GGA-PBEsol run on ZrNi₄As₂ (P4₂/mnm, tetragonal), (001) facet, thickness t = 3.7 Å finished: workfunction = 4.6 eV
rev-vdW-DF2 run on TaSi₄C₅ (P3m1, trigonal) finished: density of states N(E) averaged over approximately E_F ± 0.4 eV = 0.217 states/eV per atom
rVV10 run on ZrPtSb₂Br₂ (Pm, monoclinic), sheet, 1-layer (remark: doubtful: the cells may differ in a second way, such as a distortion that only some of them made, so their differences needn't come from the stated change) finished: workfunction = 4.9 eV
r2SCAN+D3(BJ) run on As2Sb2Se3Te3 (P-1) finished: average volume per atom = 28 Å³/atom
r²SCAN run on C15 MgCu₂ (remark: doubtful: it includes the strain energy of another functional's geometry) finished: heat of formation = -0.1 eV atom⁻¹ [measured: formation enthalpy -35 kJ/mol (C15)]
PET-MAD-S 1.6 (machine-learned potential) run on AuInTe₂ (P3m1, trigonal), (11-20) facet, thickness t = 6.8 Å finished: surface formation energy = 0.2 J/m2
rev-vdW-DF2 run on columbium (Nb) (Im-3m, cubic), (111) facet, thickness t = 6.7 Å finished: density of states N(E) averaged over approximately E_F ± 0.2 eV = 1.043 states/eV per atom
r2SCAN+rVV10 run on Rh₃Si₂ (P-3m1, trigonal), cobalt-on-rhodium substitution (Co_{Rh}) (12-fold site), site fraction 1/18 finished: density of states N(E) averaged over approximately E_F ± 0.4 eV = 0.232 states/eV per atom
PET-OMat-S (machine-learned potential) run on GaAlO₃ (R3c, rhombohedral), mercury-on-gallium substitution (Hg_{Ga}), site fraction 1/8 finished: substitutional energy = 5.7 eV
r²SCAN run on δ′-NbN (P63/mmc), neutral N vacancy, 36-atom cell finished: mean outward NN displacement Δr around the defect = 0.004 Å, largest displacement of a host atom = 0.032 Å
HSE run on Rb2Mg2SbBi (P4mm), Na substituting for Mg, 1 in 8 finished: calculated maximum gap around the Fermi energy = 0.788 eV, calculated E_gap (HOMO-LUMO) = 0.246 eV, net spin magnetisation per cell = 1 μB, maximum local spin moment = 0.231 μB
GGA-PBE run on palladium (Pd), (311) film, roughly 10 Å in thickness, outermost Pd sites occupied by Co finished: density of states N(E) averaged over approximately E_F ± 0.2 eV = 1.401 states/eV per atom, spin polarization P close to the Fermi level = -59.65 %, maximum local spin moment = 2.153 μB
GGA-PBE run on MgLiSn (F-43m, cubic), (110) facet, thickness t = 4.5 Å (remark: doubtful: it includes the strain energy of another functional's geometry) finished: surface formation energy = 0.5 J/m2
EAM (force field) run on AuAg₃ (P6₃/mmc, hexagonal), (0001) facet, thickness t = 7.1 Å finished: surface formation energy = 0.9 J/m2
r²SCAN run on BiSb5Se3Te6 (Cm) (remark: doubtful: the gap is so narrow that the bands may be inverted) finished: harmonic mean of the directional hole effective masses = 0.106 m_0
HSE run on boron nitride (BN) (P-6m2, hexagonal), sheet, 4 ML finished: calculated smallest direct gap = 5.809 eV [measured: BN (hexagonal layered, P63/mmc): smallest direct gap 6.36 eV (film, 300 K, photocurrent excitation spectroscopy)]
PET-MAD-S 1.6+D3(BJ) (machine-learned potential) run on Hf3TiS8 (P2/m), sheet, 1 layer finished: energy of cleavage = 0.4 J/m2
LDA (VWN) run on Ru₃Rh (Pm-3m, cubic) (remark: doubtful: it includes the strain energy of another functional's geometry) finished: ΔE_mix vs. Fm-3m Ru and Fm-3m Rh = -12.55 meV atom⁻¹
HSE run on ordered Sn₀.₅Ge₀.₅O₂ (Cmmm, orthorhombic) finished: calculated band gap = 2.9 eV
GGA-PBEsol run on HfTaC₂ (P4/mmm, tetragonal), (110) facet, thickness t = 4.5 Å finished: density of states N(E) averaged over approximately E_F ± 0.2 eV = 0.289 states/eV per atom
MACE-MPA-0 (machine-learned potential) run on SrHfZnCd3Sb4 (Pm) finished: average volume per atom = 27 Å³/atom
LDA run on Cu, (001) film, about 11 Å thick finished: calculated band gap = 0.0 eV
GGA-PBEsol run on K₂Mg₅Sn₃ (I4/mmm, tetragonal), gold-on-magnesium substitution (Au_{Mg}) (14-fold site), 10% Au doping finished: unit cell dimension a = 4.805 Å, lattice parameter c = 24.18 Å, average distance from the dopant site to its 14 nearest neighbors = 3.173 Å, change in average atomic volume = -1.554 %
r²SCAN run on tavorite LiHFePO₅ (remark: not the ground state) finished: calculated maximum gap around the Fermi energy = 1.278 eV, calculated E_gap (HOMO-LUMO) = 1.278 eV
LDA run on AlB2-type TiB2 (P6/mmm) finished: density of states N(E) averaged over approximately E_F ± 0.4 eV = 0.130 states/eV per atom
PET-MAD-S 1.6 (machine-learned potential) run on ordered TiSi₀.₅Ge₀.₅ (C2/m, monoclinic), (100) facet, thickness t = 6.5 Å finished: surface formation energy = 1.0 J/m2
HSE06@PBE run on InAlN2 (P3m1), (11-20) surface, 6.6 Å film finished: calculated band gap = 1.9 eV [measured: Al0.5In0.5N (alloy, wurtzite, P63mc): optical gap 2.56 eV (film, sputtered on sapphire, degenerate n-type 10^20-10^21 cm-3, Burstein-Moss shifted)]
HSE06@PBE run on ordered Mg₀.₅Zn₀.₅Te (R3m, rhombohedral), (11-20) facet, thickness t = 6.6 Å finished: calculated band gap = 2.7 eV
r²SCAN run on LiMg₆MnO₈ (P4/mmm, tetragonal), neutral missing oxygen atom (v_{O}) (next to 2 Li and 4 Mg), 32 atoms per supercell finished: density of states N(E) averaged over approximately E_F ± 0.4 eV = 0.080 states/eV per atom, spin polarization P close to the Fermi level = 99.37 %, net spin magnetisation per cell = 10 μB, maximum local spin moment = 3.780 μB
GGA-PBEsol run on cobalt monoaluminide (CoAl) (P6₃/mmc, hexagonal), (10-10) facet, thickness t = 7.0 Å (remark: doubtful: the cells may differ in a second way, such as a distortion that only some of them made, so their differences needn't come from the stated change) finished: ⟨d_NN⟩ = 2.380 Å, z_max − z_min of the slab's atomic positions = 5.134 Å, closest atom–atom distance = 2.344 Å
HSE06@PBE run on SnPtS₄ (P2/m, monoclinic), sheet, 2 ML finished: electron affinity (EA) = 4.6 eV
PBE+D3(BJ) run on 2H-niobium(IV) sulfide, sheet, 3 ML finished: workfunction = 6.1 eV